DFT results

GeSi2O6 in C2
functional: PET-MAD-S 1.6 (machine-learned potential)
volume: 13.0 Å^3/atom

PbSnAs2 in R3m
functional: rev-vdW-DF2
volume: 35.2 Å^3/atom

Cu2In2S3Se in C2, +0.5% uniaxial strain parallel to [010]
functional: r²SCAN
volume: 22.0 Å^3/atom

Zn2HfSnN4 in Pc, +1.5% uniaxial strain parallel to [010]
functional: PET-MAD-S 1.6 (machine-learned potential)
volume: 13.5 Å^3/atom

Ta2Nb2CN3 in I4/mmm, 7.5 GPa
functional: CHGNet 0.3.0 (machine-learned potential)
volume: 10.8 Å^3/atom

VTaO4 in Cmmm, +0.5% equibiaxial strain in (100)
functional: GGA-PBE
volume: 11.4 Å^3/atom

rock-salt TaN
functional: GGA-PBEsol
volume: 10.5 Å^3/atom
experiment: TaN (P6/mmm): volume 11.31 Å³/atom (diffraction)

CoNi3V8 in Pm-3m
functional: GGA-PBE
volume: 14.5 Å^3/atom

Sn6PbSi3 in Cm
functional: SevenNet-0 (machine-learned potential)
volume: 31.8 Å^3/atom

B2NP in P-4m2
functional: GGA-PBEsol
volume: 8.6 Å^3/atom

PbBi in R-3m
functional: LAK
volume: 35.0 Å^3/atom

Ga3AlN4 in Pm
functional: PET-OMat-S (machine-learned potential)
volume: 11.5 Å^3/atom

NbW3S8 in Pmm2
functional: GFN1-xTB (tight binding)
volume: 16.9 Å^3/atom

In2Ga2S3Se in P3m1, +1.5% biaxial strain in the (0001) plane
functional: PBE+D3(BJ)
volume: 25.1 Å^3/atom

PtNi7Si4 in Pmm2
functional: GGA-PBEsol
volume: 11.2 Å^3/atom

Cr5FeSe3Te3 in P3m1, -1.5% equibiaxial strain in (0001)
functional: PET-OMat-S (machine-learned potential)
volume: 20.6 Å^3/atom

InGa2Al3P6 in P31m
functional: GGA-PBE
volume: 21.7 Å^3/atom

AlB7P8 in P-6m2, at 3 GPa
functional: GFN1-xTB (tight binding)
volume: 15.4 Å^3/atom

CoCu in P-6m2
functional: LDA
volume: 10.5 Å^3/atom

Ag in I4/mmm
functional: GGA-PBEsol
volume: 16.8 Å^3/atom
experiment: Ag (Fm-3m): volume 17.05 Å³/atom (293 K, diffraction)

Mg3Zn5O8 in Pm, +2% equibiaxial strain in (001)
functional: PET-MAD-S 1.6 (machine-learned potential)
volume: 12.4 Å^3/atom

SiGe in Cm
functional: GGA-PBE
volume: 22.0 Å^3/atom

HfZrSe4 in I-4m2
functional: PET-OMat-S (machine-learned potential)
volume: 27.1 Å^3/atom

WGeSi2O8 in C2/m, +0.5% uniaxial strain along [010]
functional: GGA-PBE
volume: 9.6 Å^3/atom